{"compound": "NbPI", "space_group": "P-6m2", "system": "on the lattice of NbPBr", "method": "r²SCAN+rVV10", "density of states within about 0.2 eV of the Fermi level [states/eV per atom]": 0.335}
{"compound": "L11 CuNi", "system": "-1% biaxial strain parallel to (0001)", "method": "WC", "remark": "doubtful", "density of states within about 0.2 eV of the Fermi level [states/eV per atom]": 0.816}
{"compound": "B2 iron monoaluminide", "system": "+1.6% biaxial strain parallel to (001)", "method": "r2SCAN", "density of states within about 0.2 eV of the Fermi level [states/eV per atom]": 1.101, "mean Fermi velocity [10⁵ m/s]": 3.270, "spin polarisation near the Fermi level [%]": -67.15, "largest spin moment on one atom [μB]": 2.129, "lab value": "unstrained FeAl (Pm-3m): ordered moment = 0 μB (for Fe)"}
{"compound": "CuPt-ordered GaAs0.5Sb0.5", "system": "-0.75% biaxial strain parallel to (0001)", "method": "r2SCAN", "density of states within about 0.2 eV of the Fermi level [states/eV per atom]": 0.010, "energy relative to the unstrained cell [meV/atom]": 1.390, "mean in-plane stress, positive in tension [GPa]": -1.092}
{"compound": "tetragonal N2NbZr", "space_group": "P4/mmm", "method": "PBE", "density of states within about 0.2 eV of the Fermi level [states/eV per atom]": 0.425, "mean Fermi velocity [10⁵ m/s]": 8.768}
{"compound": "cubic Ti (titanium)", "space_group": "Im-3m", "system": "P = 20 GPa", "method": "WC", "density of states within about 0.2 eV of the Fermi level [states/eV per atom]": 1.839, "mean Fermi velocity [10⁵ m/s]": 3.535}
{"compound": "AlCZr2 MAX phase", "space_group": "P63/mmc", "method": "PBEsol", "density of states within about 0.2 eV of the Fermi level [states/eV per atom]": 0.333}
{"compound": "monoclinic As2BiCl2V", "space_group": "Pm", "system": "lattice fixed to that of LuVAs2Cl2", "method": "r²SCAN+rVV10", "density of states within about 0.2 eV of the Fermi level [states/eV per atom]": 0.292, "spin polarisation near the Fermi level [%]": -10.18, "largest spin moment on one atom [μB]": 2.043}
{"compound": "tetragonal Cd2CeIn3Rh", "space_group": "P-4m2", "system": "+1% biaxial strain parallel to (100)", "method": "PBEsol", "density of states within about 0.2 eV of the Fermi level [states/eV per atom]": 1.290, "spin polarisation near the Fermi level [%]": 56.45, "largest spin moment on one atom [μB]": 0.525, "energy relative to the unstrained cell [meV/atom]": 1.828, "mean in-plane stress, positive in tension [GPa]": 1.458}
{"compound": "monoclinic GePdPt3Si3", "space_group": "Pm", "system": "lattice fixed to that of Pt3NiGeSi3", "method": "PBE", "density of states within about 0.2 eV of the Fermi level [states/eV per atom]": 0.251}
{"compound": "trigonal CaCrMoO6", "space_group": "P312", "system": "lattice fixed to that of CaTiMoO6", "method": "LDA", "density of states within about 0.2 eV of the Fermi level [states/eV per atom]": 0.549, "spin polarisation near the Fermi level [%]": 100, "largest spin moment on one atom [μB]": 1.752}
{"compound": "trigonal AsBiFeRh", "space_group": "P3m1", "method": "PBE", "remark": "not the ground state", "density of states within about 0.2 eV of the Fermi level [states/eV per atom]": 1.118, "mean Fermi velocity [10⁵ m/s]": 2.945, "spin polarisation near the Fermi level [%]": -43.04, "largest spin moment on one atom [μB]": 1.964}